YGdO2 (P6_3/mmc, No. 194) by DFT-r2SCAN → relative change in magnetic moment per unit volumetric strain, (dM/M)/(dV/V) 0.11, inverse volume compressibility 107 GPa
AlPtFe2 (P4/mmm, No. 123) by DFT-r2SCAN → magnitude of the spin contribution to the iron magnetic moment in the presence of SOC 2.87 Bohr magnetons, net spin moment with SOC 5.46 μB per formula unit
FeO7S (P-1, No. 2) by r2SCAN+rVV10 → elastic constant C44 6.6 GPa, elastic constant C55 7.1 GPa, elastic constant C66 22.7 GPa, elastic constant C14 0.4 GPa, elastic constant C15 -2.0 GPa, elastic constant C16 1.7 GPa
CuMgScSe3 (Cmcm) by DFT-r2SCAN → elastic constant C44 25.0 GPa, elastic constant C55 13.2 GPa, elastic constant C66 5.1 GPa
K2TiF8 (C2/m) by DFT-r2SCAN → non-SOC r2SCAN band gap 3.74 eV
InGaSeS (P3m1) by r2SCAN+rVV10 → convex hull distance ΔE_hull 78 meV atom⁻¹, cohesive energy 3.50 eV atom⁻¹, ρ 4.84 g/cm3
C32H20Cu2Mo4N4O17 (P-1) by r2SCAN+rVV10 → density-of-states mass of conduction electrons 8.9 m₀, effective density of states in the conduction band at room temperature 6.6e+20 cm⁻³, energy separation to the next conduction band of the same spin 0.06 eV, separation between Ec↑ and Ec↓ 0.55 eV, hole density-of-states effective mass 11 m₀, effective DOS Nv (T = 300 K) 8.8e+20 cm⁻³
Cs6Br2Cl3F (C2/m, No. 12) by r2SCAN+rVV10 → me* 0.42 m₀
YMnCl6 (C2) by r2SCAN+U+rVV10 → me* 3.20 m₀
Sm10S19 (P4_2/n, No. 86) by DFT-r2SCAN (remark: 4f levels left out) → calculated energy band gap 0.7 eV
NbNi2Sb (P6_3/mmc, No. 194) by DFT-r2SCAN → ε2 at 0.5 eV excluding the intraband (Drude) term 30, ε2 at 0.75 eV excluding the intraband (Drude) term 39, ε2 at 1 eV excluding the intraband (Drude) term 37, ε2 at 1.25 eV excluding the intraband (Drude) term 21, ε2 at 1.5 eV excluding the intraband (Drude) term 21, ε2 at 2 eV excluding the intraband (Drude) term 28
Pd3Mg9Ba (C2/m, No. 12) by DFT-r2SCAN → bulk modulus B0 50 GPa
FeNa5Cl8 (Cmmm, No. 65) by r2SCAN+U+rVV10 → volume 24 Å³/atom
SnGa2Au2Ba (P-3m1, No. 164) by DFT-r2SCAN → nearest-neighbour bond length d(Au–Ga) 2.64 Å, nearest-neighbour bond length d(Au–Sn) 3.00 Å, nearest-neighbour bond length d(Ba–Ga) 3.41 Å
AlFeGd3S7 (P6_3, No. 173) by DFT-r2SCAN → formation energy -1.8 eV atom⁻¹
Pd6Sr2Si (R-3m, No. 166) by DFT-r2SCAN → mean imaginary dielectric constant ε₂ due to interband transitions at wavelengths of 800 to 2500 nm 26
HfInCuS3 (P2_1/m, No. 11) by DFT-r2SCAN → electric field gradient Vzz at Cu 1.90 ×10²¹ V/m², η of the EFG at Cu 0.18, Cu quadrupolar coupling constant CQ (absolute value) 10.1 MHz, highest nuclear quadrupole resonance frequency of copper 5.07 MHz, electric field gradient Vzz at In 2.40 ×10²¹ V/m², η of the EFG at In 0.94
Na3Sc2PuSe6 (C2/m) by r2SCAN shifted to the HSE06 gap → n(0) 2.33, electronic contribution to the dielectric constant 5.44, refractive index at 589 nm 2.47, long-wavelength refractive-index anisotropy 0.206, birefringence value (Δn) at λ = 589 nm 0.282, threshold energy for direct absorption of 1 per micrometer 2.65 eV
Rb2BaPaSe4 (P2/m) by r2SCAN+rVV10 → volume 35 Å³/atom
RuCsP2O7 (C2, No. 5) by DFT-r2SCAN → formation energy -2.0 eV atom⁻¹
wurtzite BeO (P63mc) by DFT-r2SCAN → elastic constant C11 463 GPa, elastic constant C12 126 GPa, elastic constant C13 87.6 GPa, elastic constant C33 502 GPa, elastic constant C44 149 GPa [expt.: C11 = 470 GPa (bromellite), C12 = 126.5 GPa (wurtzite, 298 K, ultrasonic), C13 = 88.48 GPa (single crystal, 300 K), C33 = 491.6 GPa (single crystal, 300 K), C44 = 147.7 GPa (bromellite, single crystal)]
GaInYLa (P4mm, No. 99) by DFT-r2SCAN → formation energy -0.6 eV atom⁻¹
BiNaSe2 (R-3m, No. 166) by r2SCAN+rVV10 shifted to the HSE06 gap → index of refraction at 589 nm for light polarized perpendicular to the c-axis 3.99, nc(589 nm) 3.45
NiY2RaO5 (Immm, No. 71) by DFT-HSE06 → calculated Eg^dir 4.14 eV, calculated band gap with SOC 3.96 eV
TiCsSe3 (P-1, No. 2) by DFT-HSE06 → calculated Eg^dir 1.65 eV, calculated band gap with SOC 1.52 eV
MoHfCa2O6 (P2_1/c, No. 14) by DFT-HSE06 → calculated energy band gap 1.8 eV
SnAu (Fddd, No. 70) by DFT-r2SCAN → Au-5d N(EF) per eV per Au atom 0.10, Sn-5s N(EF) per eV per Sn atom 0.097, Sn-5p N(EF) per eV per Sn atom 0.59
K2CeN6O18 (P2_1/c, No. 14) by DFT-r2SCAN → Pugh's ductility index (B/G) 2.27, longitudinal acoustic velocity 3.44 km/s, shear sound velocity 1.81 km/s, Debye-averaged speed of sound 2.03 km/s, Debye temperature θD 257 K, minimum lattice contribution to the thermal conductivity 0.71 W m-1 K-1
AlCu3Ca2 (P6_3/mmc, No. 194) by DFT-r2SCAN → R(450 nm) 57 %, R(550 nm) 67 %, R(633 nm) 66 %, R(650 nm) 65 %
RhSrSi (P4/nmm, No. 129) by r2SCAN+rVV10 → hyperbolic bandwidth 0.00 eV, mean imaginary dielectric constant ε₂ due to interband transitions at wavelengths of 800 to 2500 nm 19
RhK4O4 (C2/m, No. 12) by DFT-r2SCAN → electron effective mass at 5° from c* 5.5 m₀, me* at 5° from a 29 m₀, conduction-band effective mass along b 50 m₀
Rb2Mg2HF5 (P4/mmm) by DFT-r2SCAN → convex hull distance ΔE_hull 10 meV atom⁻¹, cohesive energy 4.16 eV atom⁻¹, ρ 3.90 g/cm3